Ni5SnAs2 in Immm; r2SCAN meta-GGA; average volume per atom 13 A^3/atom
MgBeCd2Te4 in Cm; r2SCAN+rVV10; average volume per atom 31 A^3/atom
Rb2CuAgZn2S4 in C2/m; DFT (PBEsol); average volume per atom 23 A^3/atom
CaMgLa4Se2S4 in Pm; r2SCAN meta-GGA; average volume per atom 25 A^3/atom
Li4MgCdCo2N4 in Pm; HSE06 hybrid DFT (remark: not the ground state); average volume per atom 10 A^3/atom
Zr2In in P63/mmc; r2SCAN+rVV10+SOC; average volume per atom 22 A^3/atom
1T-platinum disulfide in P-3m1; r2SCAN+D3(BJ); average volume per atom 19 A^3/atom [measured: volume = 18.26 Å³/atom (diffraction)]
TeS2 in C2; PET-OMat-S+D3(BJ) (machine-learned potential) (remark: doubtful: it relaxed to a cell whose proportions differ from the given one's by over 8%); average volume per atom 25 A^3/atom